| compound | space group | system | method | remark | result | measured |
|---|---|---|---|---|---|---|
| Ba2F5 | Ibam | - | DFT-r2SCAN | - | V/N 16.8 Å^3/atom | - |
| AuNaRbSb | Ama2 | - | DFT-PBEsol | - | ΔE_f -0.39 eV atom⁻¹ | - |
| Gd3C | Immm | - | PET-OMat-S (machine-learned potential) | - | incompressibility 43 GPa | - |
| Ga2Pd2LuBa | P-3m1 | - | DFT-PBEsol | - | N(E) within ~0.2 eV of E_F 0.669 states/eV per atom; isotropic shear modulus μ (Hill approximation) 19.06 GPa; Young's modulus E in the Hill approximation 52.19 GPa; elastic constant C11 120.9 GPa; elastic constant C12 65.34 GPa; elastic constant C13 45.05 GPa | - |
| SnZrBa2N4 | I-4 | - | DFT-r2SCAN | - | orientationally averaged effective hole mass (harmonic average) 1.003 m_e | - |
| YGa4BN6 | P3m1 | - | DFT-HSE06 | - | calculated minimum direct band gap 2.790 eV | - |
| CaFe2As2 (Ca122) | P-3m1 | - | rev-vdW-DF2 | not the ground state | magnetic moment 1.00 Bohr magnetons per atom | - |
| HfSn2GeN4 | Cm | - | PET-MAD-S 1.6 (machine-learned potential) | without LO-TO splitting | highest Γ-point phonon frequency 793 1/cm | - |
| In4BP3Sb2 | Cm | - | DFT-r2SCAN | - | nearest-neighbor distance averaged over P atoms 2.355 Å | - |
| Cs2GeP2 | Ibam | ε_biax = -3.6% in the (100) plane | HSEsol+SOC | - | calculated minimum direct band gap 2.274 eV; strain-induced change in total energy 16.66 meV per atom; mean biaxial stress (tension positive) -2.297 GPa | - |
| cubic spinel cadmium indate | - | ε_biax = +2% in the (110) plane | HSE03 | - | calculated minimum direct band gap 2.193 eV | - |
| GaInCu2Se2Te2 | C2 | ε_biax = +3% in the (001) plane, all other strains zero | DFT-HSE06 | - | calculated bandgap energy 0.83 eV | - |
| AlCuNiTi | F-43m | ε_biax = +1% in the (001) plane | optB86b-vdW | - | N(E) within ~0.2 eV of E_F 0.523 states/eV per atom; average Fermi velocity 3.084 10⁵ m/s; strain-induced change in total energy 1.215 meV per atom; mean biaxial stress (tension positive) 1.525 GPa | - |
| CdPb2S3 | Immm | ε_biax = +1.5% in the (001) plane | DFT-r2SCAN | - | V/N 25.0 Å^3/atom | - |
| CuTiZr | P4/mmm | - | SevenNet-l3i5 (machine-learned potential) | - | min. optical phonon freq. at Γ (imag. as negative) 77.64 1/cm | - |
| VS (vanadium monosulfide) | P-6m2 | - | DFT-r2SCAN | - | V/N 13.2 Å^3/atom | VS (P63/mmc): volume 14.21 Å³/atom (diffraction) |
| CuPt-ordered Ga2PAs | - | - | M06-HF | - | calculated minimum direct band gap 6.569 eV | GaP0.5As0.5 (alloy, F-43m): smallest direct gap 2.04 eV (polycrystal, 1e+17 carriers per cm³, 300 K, electroreflectance) |
| Ti4O5 | I4/m | - | HISS | - | N(E) within ~0.2 eV of E_F 0.155 states/eV per atom | - |
| Zn2CdMgSeS3 | Cm | - | DFT-PBEsol | - | isotropic aggregate V_P 4.800 km s⁻¹; transverse acoustic velocity v_T in polycrystalline form 2.361 km s⁻¹; Debye temperature from elastic wave velocities 281.2 K | - |
| Zn2CdMgBa2Se6 | C2/m | - | DFT-PBEsol | - | V/N 24.9 Å^3/atom | - |
| Fe9Ge | C2/m | - | DFT (LDA) | doubtful: it includes the strain energy of another functional's geometry | ΔE_f 0.02 eV atom⁻¹ | - |
| ZrSeTe | P63mc | - | BEEF-vdW | - | N(E) within ~0.2 eV of E_F 0.257 states/eV per atom | - |
| HfSi4C5 | P3m1 | - | DFT-PBEsol | - | orientationally averaged effective hole mass (harmonic average) 0.708 m_e | - |
| AlIn2P3 | P3m1 | - | PET-OMAD-S (machine-learned potential) | - | ΔE_f -0.30 eV atom⁻¹ | - |
| CaSrSeTe | R3m | - | PET-OMat-S+D3(BJ) (machine-learned potential) | - | incompressibility 43 GPa | - |
| Sr3SbBr3 | Pm-3m | - | HISS | - | calculated minimum direct band gap 2.527 eV; orientationally averaged effective hole mass (harmonic average) 0.376 m_e; isotropic shear modulus μ (Hill approximation) 17.98 GPa; Young's modulus E in the Hill approximation 44.49 GPa; elastic constant C11 68.44 GPa; elastic constant C12 8.07 GPa | - |
| V5Ru | Cmmm | - | DFT-r2SCAN | - | largest V–ligand distance in the first coordination shell 3.010 Å | - |
| AuPtNb2 | I4/mmm | - | DFT-PBEsol | without LO-TO splitting | highest Γ-point phonon frequency 227 1/cm | - |
| WCo | Pm-3m | at the lattice parameters of CoFe | EAM (force field) | without LO-TO splitting | highest Γ-point phonon frequency 341 1/cm | - |
| Zn2Rb2OSe2 | C2/m | - | DFT-PBEsol | - | ⟨ε_∞⟩ 4.918; long-wavelength index of refraction (isotropic average) 2.218 | - |
| WFePb2O6 | Fm-3m | at the lattice parameters of Ba2FeWO6 | DFT-PBEsol | without LO-TO splitting | highest Γ-point phonon frequency 739 1/cm | - |
| Pt2Mo-type Ni2V | - | ε_biax = -0.8% in the (010) plane | DFT-HSE06 | - | calculated bandgap energy 0.00 eV | - |